r2SCAN+U gives FeMn2MoO6 (#1) a calculated Eg^dir of 0.89 eV.
HSE predicts that In2MoO5 (C2/c) has a calculated Eg^dir of 1.93 eV and a mass density of 6.70 g/cc.
r2SCAN+rVV10 gives CuGaGe2P4 (#82) (non-spin-polarized) a calculated Eg^dir of 1.15 eV.
r2SCAN+U gives BaCo4O7Ru (#9) a calculated Eg^dir of 0.36 eV.
r2SCAN+U predicts that Ni2Ga2O5 (P2) has a calculated Eg^dir of 1.31 eV.
HSE predicts that FeNb5O14 (#2) has a calculated Eg^dir of 3.70 eV, a mass density of 4.64 g/cc and an energy relative to the most stable decomposition products of 41 meV atom⁻¹.
HSE predicts that lithium arsenide (Li3As) (#194) has a calculated Eg^dir of 2.54 eV.
In the lab, LiBO2 (P21/c) shows an optical gap of 7.56 eV (vacuum-UV transmission cutoff). r²SCAN predicts that lithium metaborate (LiBO2) (#122) has a calculated Eg^dir of 8.27 eV.
HSE predicts that AgO8P2Zn2 (#14) has a calculated Eg^dir of 2.22 eV.
When GeO2 (rutile, P42/mnm) is measured, the band gap is 4.6 eV (single crystal, spectroscopic ellipsometry). r²SCAN predicts that germania (GeO2) (#87) has a calculated Eg^dir of 3.80 eV.
r²SCAN gives O4PdSc2 (#14) a calculated Eg^dir of 1.87 eV.
HSE predicts that Li2FeP4O12 (Pnma) has a calculated Eg^dir of 4.47 eV, a mass density of 2.84 g/cc and an energy relative to the most stable decomposition products of 6 meV atom⁻¹.